Computed values

[DFT (r2SCAN)] Ag2HgSnSTe3 (Cm, no. 8): cell volume per atom = 31 Å^3/atom
[DFT-PBEsol] AlBAs2 (P-4m2, no. 115): cell volume per atom = 18 Å^3/atom
[hybrid DFT (HSE06)] B4N2PAs (R3m, no. 160), uniaxial [0001] strain of -1.5%: cell volume per atom = 9 Å^3/atom
[BEEF-vdW] Sc2AlN3 (Immm, no. 71): cell volume per atom = 11 Å^3/atom
[PBEsol+D3(BJ)] Ga2GeSe (I-42d, no. 122): cell volume per atom = 23 Å^3/atom
[r2SCAN+D3(BJ)] CdAsBr (P21/m): cell volume per atom = 29 Å^3/atom
[DFT (LDA)] SrNiAuCd (R3m, no. 160): cell volume per atom = 22 Å^3/atom
[GFN1-xTB (tight binding)] 3R-tungsten diselenide (remark: doubtful: it relaxed to a cell whose proportions differ from the given one's by over 8%): cell volume per atom = 19 Å^3/atom; vs measured: WSe2 (P63/mmc): volume 20.15 Å³/atom (diffraction)
[DFT-PBEsol] Sr2Zn2Sb2O (P63/mmc, no. 194): cell volume per atom = 23 Å^3/atom
[HSE06+D3] Cd2Al2S2Se3 (P-3m1): cell volume per atom = 23 Å^3/atom
[DFT-PBEsol] NaLi2LaSb2 (P-3m1, no. 164): cell volume per atom = 24 Å^3/atom
[SevenNet-0 (machine-learned potential)] K2TlCl3 (Immm, no. 71), biaxially strained by +1.5% in the (100) plane: cell volume per atom = 34 Å^3/atom